Computed values

[r²SCAN] C3V2W2 (Imm2, #44): volume per atom = 11 A^3/atom
[MACE-MPA-0 (machine-learned potential)] NbSi4Ti (P-1, #2): volume per atom = 15 A^3/atom
[r²SCAN] Pd3W (I4/mmm, #139): volume per atom = 15 A^3/atom
[HSE] BaO2 (Cmcm, #63) (remark: doubtful: it relaxed to a cell whose proportions differ from the given one's by over 8%): volume per atom = 21 A^3/atom [lab value: BaO2 (I4/mmm): volume = 16.52 Å³/atom (diffraction)]
[MACE-MPA-0 (machine-learned potential)] Ir7NiTa4 (C2/m, #12): volume per atom = 15 A^3/atom
[PET-MAD-S 1.6 (machine-learned potential)] ordered Mg0.5Zn0.5Te (I-42d, #122): volume per atom = 31 A^3/atom
[SCAN+rVV10] CMgN2 (R-3m, #166): volume per atom = 11 A^3/atom
[HISS] FeCoNi2 (P4/mmm), -1% biaxial strain in the (001) plane (remark: doubtful: it relaxed to a cell whose proportions differ from the given one's by over 8%): volume per atom = 11 A^3/atom
[LDA] BrO4Sb2Tl (P4/mmm, #123): volume per atom = 15 A^3/atom
[LDA] AgCsMgSe2 (Cmme, #67): volume per atom = 28 A^3/atom
[HSE] Al3La (Pmmn, #59): volume per atom = 22 A^3/atom
[PET-OMAD-S (machine-learned potential)] CaGa2Rh3 (P6/mmm, #191): volume per atom = 17 A^3/atom